Calculated properties

DFT-PBE predicts that HoCo3Si7 [R-3c, rhombohedral] has an enthalpy of formation of -0.54 eV/atom. Experimentally, GeBi4Te7 (P-3m1) at ambient pressure has a band gap of 0.21 eV (electrical resistivity). LDA (VWN) predicts that GeBi4Te7 [P-3m1] (at 4 GPa) has a calculated band gap of 0.28 eV. SevenNet-0 (machine-learned potential) predicts that SbFeSe3 [R3, rhombohedral] (under uniaxial strain of +0.8% in the [11-20] direction) has a V/N of 21.3 Å^3/atom. DFT-PBE gives Sn2Ge3SiN8 [C2] (+1.2% biaxial strain in the (001) plane) (remark: doubtful) a directional harmonic mean hole mass ⟨1/mh*⟩⁻¹ of 2.224 m_e. In experiments on BaClI (Pnma), the density is 4.6 g/cm³ (Eu-doped). DFT-PBEsol gives BaClI [F-43m, cubic] a cell parameter a of 7.798 Å, a density of 4.198 g/cm³ and a mean nearest-neighbour (NN) spacing of 3.377 Å. DFT-PBEsol gives Sn6SiC5 [Cm, monoclinic] a DOS near EF (about ±0.4 eV) of 0.258 states/eV per atom. DFT-PBE gives MnAg [Pm-3m, cubic] (remark: not the ground state) an enthalpy of formation of 0.24 eV/atom. Experiment gives LaLuO3 (Pnma) an optical gap of 5.6 eV (at an unstated temperature, on a single crystal). GW (G0W0 from PBE) gives LaLuO3 [P3m1] (-1.6% biaxial strain in the (0001) plane) (remark: doubtful: the result may have an error that comes from the set-up or the analysis) a calculated minimum direct band gap of 4.944 eV. DFT-PBEsol predicts that CeLaZn4 [Imm2, orthorhombic] (under biaxial strain of -1.5% in the (001) plane) has a magnetization M of 0.06 μB/atom. DFT-r2SCAN predicts that NaCl-type SrS has an isotropic Poisson ratio (VRH) of 0.226, a polycrystalline longitudinal sound velocity of 5.257 km s⁻¹, a speed of sound (shear waves, polycrystal) of 3.128 km s⁻¹ and a ΘD (elastic) of 341.0 K. rSCAN predicts that ordered Si0.5Sn0.5 [R3m, rhombohedral] (remark: doubtful) has a DOS near EF (about ±0.2 eV) of 0.110 states/eV per atom. DFT-PBE gives Ta3Nb4N7 [I4/mmm] (-1% biaxial strain in the (001) plane) a strain along the (001) plane normal of 0.780 %. DFT-PBE predicts that Cd2MgZnTe4 [Aem2, orthorhombic] has a conduction-band effective mass of 0.09 m_e. In the lab, VO2 (P42/mnm) shows a volume of 9.77 Å³/atom (diffraction). DFT-PBE gives rutile VO2 [P42/mnm] a V/N of 10.1 Å^3/atom. DFT-PBE predicts that Ti3Hf2C2N3 [Imm2, orthorhombic] (under biaxial strain of +2% in the (001) plane) has a DOS near EF (about ±0.2 eV) of 0.349 states/eV per atom, a strain energy per atom of 14.21 meV/atom and a mean in-plane stress σ∥ (positive = tensile) of 10.54 GPa. DFT-PBE gives MoRuSi [P-62m, hexagonal] a N(EF) of 1.227 states/eV per atom.